1. orthorhombic W3GeSi5 (space group Imm2), Ga replacing Si (next to 5 Si and 5 W), 1 out of 15: DFT (PBE) unit cell dimension a 3.252 Å, b 9.756 Å, lattice constant c 7.978 Å, mean dopant–neighbour distance over the 10 closest atoms 2.672 Å, relative change in volume per atom 0.704 %
2. trigonal Mg6S4SeTe (space group P3m1), Cl replacing S (site 2 of 4), 1 out of 16: DFT (PBEsol) unit cell dimension a 4.144 Å, lattice constant c 20.14 Å, mean dopant–neighbour distance over the 4 closest atoms 2.659 Å, relative change in volume per atom 0.945 %
3. B2 AlCo (space group Pm-3m): DFT (PBEsol) unit cell dimension a 2.822 Å, density ρ 6.349 g/cm3, average nearest-neighbor distance 2.444 Å, average nearest-neighbor distance around Al (CN = 8) 2.444 Å [experiment: a = 2.86 Å, density = 6.04 g/cm³ (cubic, theoretical density)]
4. Hf2P3I3 (space group Pm), Se substituting for I (next to 4 Hf), 16.7% Se: PBE+D3(BJ) unit cell dimension a 5.587 Å, b 3.804 Å, mean dopant–neighbour distance over the 4 closest atoms 2.923 Å, relative change in volume per atom -3.551 %
5. orthorhombic LiAu3 (space group Fmmm): DFT-LDA unit cell dimension a 5.530 Å, b 5.526 Å, lattice constant c 8.154 Å, density ρ 15.94 g/cm3, average nearest-neighbor distance 2.763 Å, average nearest-neighbor distance around Au (CN = 12) 2.804 Å
6. AlYO3 (space group P3m1): DFT-LDA unit cell dimension a 3.301 Å, lattice constant c 6.043 Å, density ρ 4.773 g/cm3, average nearest-neighbor distance 1.959 Å, shortest nearest-neighbor distance 1.777 Å [experiment: AlYO3 (perovskite, Pnma): density = 5.35 g/cm³ (from unit-cell volume)]
7. monoclinic SnSi11 (space group Cm), Ga replacing Si (site 1 of 11), 4.55% Ga doping: r2SCAN meta-GGA unit cell dimension a 20.39 Å, b 3.898 Å, lattice constant c 6.796 Å, mean dopant–neighbour distance over the 4 closest atoms 2.402 Å, relative change in volume per atom 0.428 %
8. Mo2S3Se (space group Pmm2): PBE+D3(BJ) unit cell dimension a 3.180 Å, b 12.27 Å, lattice constant c 5.503 Å
9. tetragonal Cd2HgZnTe4 (space group I-4), Bi replacing Hg, 1 out of 4: DFT (PBE) unit cell dimension a 6.570 Å, lattice constant c 13.15 Å, mean dopant–neighbour distance over the 4 closest atoms 3.066 Å, relative change in volume per atom 2.628 %
10. monoclinic GeSi9 (space group Cm): r2SCAN meta-GGA unit cell dimension a 12.81 Å, b 3.865 Å, lattice constant c 9.462 Å
11. cubic BZO (space group Pm-3m): DFT-LDA unit cell dimension a 4.140 Å, density ρ 6.470 g/cm3, average nearest-neighbor distance 2.242 Å, average nearest-neighbor distance around Zr (CN = 6) 2.070 Å [experiment: a = 4.191 Å (cubic), density = 6.23 g/cm³ (cubic perovskite, theoretical density)]
12. cubic InC (space group Fm-3m): r2SCAN meta-GGA unit cell dimension a 4.797 Å
13. SiTiN2 (space group R-3m), Mo substituting for Ti, 1 in 7: DFT (PBE) unit cell dimension a 2.777 Å, lattice constant c 15.67 Å, mean dopant–neighbour distance over the 6 closest atoms 2.247 Å, relative change in volume per atom 0.552 %
14. CdZn5 (space group P-6m2), In substituting for Zn (site 3 of 3), 1 in 20: r2SCAN meta-GGA unit cell dimension a 2.914 Å, lattice constant c 13.13 Å, mean dopant–neighbour distance over the 12 closest atoms 2.865 Å, relative change in volume per atom 3.288 %
15. Ge2BiSb3Te8 (space group P1), Ga substituting for Ge (site 2 of 2), 1 in 4: DFT (PBEsol) unit cell dimension a 4.199 Å, b 7.338 Å, lattice constant c 13.44 Å, mean dopant–neighbour distance over the 6 closest atoms 2.904 Å, relative change in volume per atom -0.729 %
16. tetragonal RuNi2AgAl4 (space group P4/mmm): DFT-LDA unit cell dimension a 4.138 Å, lattice constant c 5.954 Å